First-principles data

Zn4S3Se in Pm, +0.75% uniaxial strain along [001] | DFT-PBEsol | hole effective mass m_h* harmonically averaged over directions: 0.376 m₀ | ΔE vs. the undeformed cell: 0.261 meV/atom | uniaxial stress σ (positive in tension): 0.673 GPa
rhombohedral potassium niobate, +1.6% biaxial strain in (0001), no Poisson relaxation | WC | average electron effective mass: 1.34 m₀
monoclinic Sn4S5Se3 in Cm | MACE-MPA-0 (machine-learned potential) | formation energy per atom: -0.38 eV/atom
monoclinic ZrHfCl8 in P2, under biaxial strain of -0.75% in the (001) plane | r2SCAN+D3(BJ) | computed minimum vertical band gap: 3.999 eV
lanthanum dititanate pyrochlore, under biaxial strain of +2% in the (001) plane | MACE-MPA-0 (machine-learned potential) | volume: 13.4 Å³/atom [lab value: unstrained La2Ti2O7 (P21): volume 12.65 Å³/atom (diffraction)]
Cu2AsCl in P3m1 | DFT-PBE | frequency of the lowest Γ-point optical mode (negative values denote imaginary frequencies): 55.04 cm^-1
WVZr2Se8, 2D slab, biaxial in-plane strain ε = +3.6% | DFT-PBE (remark: not the ground state) | D(E) averaged from about 0.2 eV below to about 0.2 eV above E_F: 0.651 states/eV per atom | spin polarization near E_F: 39.02 % | highest spin magnetic moment among all atomic sites: 1.704 μ_B
In3GaN3As in Pm, -2.4% uniaxial strain along [100] | DFT-PBEsol | D(E) averaged from about 0.2 eV below to about 0.2 eV above E_F: 0.114 states/eV per atom | ΔE vs. the undeformed cell: 5.401 meV/atom | uniaxial stress σ (positive in tension): -4.090 GPa
Fe7Si4 in P-6m2 | PET-OMat-S (machine-learned potential) | frequency of the lowest Γ-point optical mode (negative values denote imaginary frequencies): -90.15 cm^-1
trigonal ZnPbNCl in P3m1 | PBE0 | computed minimum vertical band gap: 3.354 eV
trigonal AgHg2F3 in P-3m1 | SevenNet-0 (machine-learned potential) | volume: 16.0 Å³/atom
3C-silicon carbide in F-43m, -0.5% [001] uniaxial strain | MEAM (force field) (remark: without LO-TO splitting) | highest-frequency Γ mode without LO–TO splitting: 1144 cm^-1 [lab value: unstrained SiC (3C (zinc blende), F-43m): highest zone-centre phonon 797.5 cm⁻¹ (292 K, FTIR reflectance)]
tetragonal NbTiPb2O6 in P4/mmm | DFT (r2SCAN) (remark: doubtful: it includes the strain energy of another functional's geometry) | formation energy per atom: -2.37 eV/atom
hexagonal SiGe in P6_3/mmc | DFT-PBE | D(E) averaged from about 0.2 eV below to about 0.2 eV above E_F: 0.365 states/eV per atom | mean Fermi speed: 11.04 10⁵ m/s | arithmetic mean of the Voigt and Reuss shear moduli: 27.03 GPa | isotropic Young's modulus in the Voigt–Reuss–Hill (VRH) scheme: 71.93 GPa | Poisson's ratio (Voigt–Reuss–Hill average): 0.331 | polycrystalline longitudinal sound velocity: 4.872 km/s
tetragonal Al2RuLa3O9 in P4/mmm | DFT-PBE | D(E) averaged from about 0.4 eV below to about 0.4 eV above E_F: 0.182 states/eV per atom | spin polarization near E_F: -8.18 %
VNiCu in Imm2 | DFT (LDA) | DOS at E_F: 0.670 states/eV per atom | mean Fermi speed: 3.640 10⁵ m/s
trigonal platinum disulfide in P-3m1 | PBE+D3(BJ) | frequency of the lowest Γ-point optical mode (negative values denote imaginary frequencies): 295.2 cm^-1
monoclinic Sn2Cu3Ag3 in Pm | DFT-PBEsol | smallest first-neighbour distance of tin: 2.759 Å | longest Sn bond length in the first coordination shell: 3.022 Å
HoRu2Sn2 in I4/mmm | PET-OMat-S (machine-learned potential) (remark: without LO-TO splitting) | highest-frequency Γ mode without LO–TO splitting: 251 cm^-1
tetragonal Hf2SrPbO6 in P4mm | DFT-PBE | volume: 14.3 Å³/atom
trigonal GaInP2 in P3m1, ordered, space group P3m1, 12% unlike pairs | WC (remark: doubtful: it includes the strain energy of another functional's geometry) | E − E(P3m1 order, 25% unlike pairs): -0.219 meV/atom
trigonal ScGe2SbTe5 in P3m1, under biaxial strain of +2% in the (0001) plane | DFT (LDA) | volume: 28.2 Å³/atom
TeMoO6 in P4/mmm, at 2.5 GPa | DFT (r2SCAN) | computed E_g: 0.15 eV
ReMoSe4, 2D slab, biaxial in-plane strain ε = -0.75% | DFT (r2SCAN) | E_vac − E_F: 4.41 eV